Computed values

Formula; Symmetry; Case; Functional; Cell volume per atom [A^3/atom]; observed
ZnCdGeS4; I-4; -; r²SCAN; 22.4; -
MoScO4; C2/m; -; r²SCAN0; 11.2; -
Li3YCu8; P3m1; -; r²SCAN; 14.2; -
NaNb6Se8; P-3; -; r²SCAN; 20.6; -
LaO(O2); Cmcm; -; r²SCAN; 13.5; -
hafnium digermanide (HfGe2); Cmcm; -; r²SCAN+rVV10; 17.6; volume 18.03 Å³/atom (diffraction)
Pb2SiS6; Ibam; -; r²SCAN+rVV10; 28.3; -
InB3O6; C2; -; r²SCAN; 12.0; -
calcite-type InBO3; R-3c; -; HSE; 10.5; volume 10.36 Å³/atom (296 K, diffraction)
La4AsTe3; Cmmm; -; r²SCAN+rVV10; 32.7; -
Sc5Ir4Si10; P4/mbm; -; r²SCAN; 16.4; -
UPbBa2O6; R-3; -; r²SCAN+rVV10; 17.4; -
Ca20Ge9Si3O44; P1; -; HSE; 13.6; -
Pd5Co4; I4/mmm; -; r²SCAN; 13.3; -
TaHfN3; Pnma; -; r²SCAN; 10.6; -
AlCd2AgS4; I-42m; -; r²SCAN; 23.3; -
Y8As3S4; C2/m; -; r²SCAN; 23.8; -
AgDyTe2; P-421m; -; r²SCAN; 29.7; -
ZrHf5N6; P3m1; -; r²SCAN; 11.7; -
Sn2Co3S2; R-3m; -; r²SCAN; 15.4; volume 15.54 Å³/atom (diffraction)
AlInCu2Te4; I-4; -; HSE06+D3; 27.6; -
Sn15TiCa8O40; Cm; -; HSE; 14.1; -
PbCo2Zr2; Cmmm; -; r²SCAN; 18.3; -
Al2Ba3N4; Pnna; -; r²SCAN; 17.7; -
Tl5LiO8; F-43m; -; HSE; 14.7; -
RhHoO3 perovskite; -; -; r²SCAN; 11.2; -
AlNd5Te4; I4/m; -; r²SCAN+rVV10; 31.6; -
barium digermanate (BaGe2O5); Cmce; -; r²SCAN+rVV10; 12.1; -
In4Pt4Sr3; Immm; -; r²SCAN; 23.6; -
Zr18B36C; Cmmm; no spin; r²SCAN; 10.3; -
W2MnYO8; P-1; -; r²SCAN+U; 12.2; -
TaTiCrO6; P42nm; -; r²SCAN; 10.7; -